## C17H22B10 (space group P-1, #2)
PBEsol+D3(BJ) results
remark: doubtful
average electron effective mass: 6.14 m0

## MoFeIr2 (space group P4/mmm, #123), uniaxially strained by +2.4% along [001]
mTASK results
density of states N(E) averaged over approximately E_F ± 0.2 eV: 0.574 states/eV per atom
mean Fermi speed: 4.686 10⁵ m/s

## La3Cd4 (space group Immm, #71)
MACE-MPA-0 (machine-learned potential) results
E_f: -0.32 eV/atom

## Ge20H46N2O2Zn2 (space group P-1, #2)
rVV10 results
reciprocal of the direction-averaged inverse hole effective mass: 1.395 m0
modulus of rigidity (Hill average): 3.73 GPa
Young's modulus (Voigt–Reuss–Hill average): 9.87 GPa
Poisson's ratio (Hill): 0.324

## MgGeO3 (magnesium metagermanate) (space group P2_1/m, #11), under an applied pressure of 3 GPa
HSE06+D3 results
atomic volume: 11.5 A^3/atom
expt.: MgGeO3 (C2/c) at ambient pressure: volume = 10.88 Å³/atom (293 K, diffraction)

## WIr2Ga (space group P4/mmm, #123)
DFT (PBEsol) results
density of states N(E) averaged over approximately E_F ± 0.2 eV: 0.361 states/eV per atom
mean Fermi speed: 6.959 10⁵ m/s
modulus of rigidity (Hill average): 132.7 GPa
Young's modulus (Voigt–Reuss–Hill average): 345.4 GPa
elastic stiffness coefficient c11: 574.1 GPa
elastic stiffness coefficient c12: 134.8 GPa

## ZrNb9 (space group P4/mmm, #123)
DFT (PBEsol) results
density of states N(E) averaged over approximately E_F ± 0.2 eV: 1.556 states/eV per atom

## Ta5Mn4Co (space group P4/mmm, #123)
DFT (PBEsol) results
isotropic aggregate V_S: 2.681 km/s
elastic Debye temperature θ_D: 371.9 K

## NbMo3Se6Te2 (space group P3m1), -1.6% biaxial strain in the (0001) plane
rev-vdW-DF2 results
remark: doubtful: the average over energy may be far from the value at the Fermi level itself, and can even change the other way
density of states N(E) averaged over approximately E_F ± 0.4 eV: 0.320 states/eV per atom

## Y5InN6 (space group P2/m, #10)
TPSS results
average electron effective mass: 0.24 m0

## Ta3WS6 (space group R3, #146)
r2SCAN meta-GGA results
remark: doubtful: it includes the strain energy of another functional's geometry
E_f: -0.91 eV/atom

## Lu2S2Te (space group P-3m1, #164)
SOGGA results
reciprocal of the direction-averaged inverse hole effective mass: 0.313 m0

## NaBiS2 (sodium bismuth sulfide) (space group I4_1/amd, #141)
DFT-LDA results
computed band gap E_g: 0.54 eV
expt.: NaBiS2 (alloy, Fm-3m): band gap = 1.4 eV (nanostructure, optical absorption)

## γ-brass Cu9In4, under an applied pressure of 5 GPa
HSE06 hybrid DFT results
computed band gap E_g: 0.00 eV

## Ti3RuZn2 (space group P4/mmm, #123), uniaxially strained by +3% along [001]
HSE06 hybrid DFT results
computed band gap E_g: 0.00 eV

## ordered Mg0.25Hg0.75Se0.25Te0.75 (space group P3m1, #156)
DFT (PBEsol) results
elastic stiffness coefficient c44: 10.27 GPa
Poisson's ratio (Hill): 0.366
longitudinal sound velocity v_l (polycrystalline): 2.907 km/s
isotropic aggregate V_S: 1.338 km/s
elastic Debye temperature θ_D: 140.0 K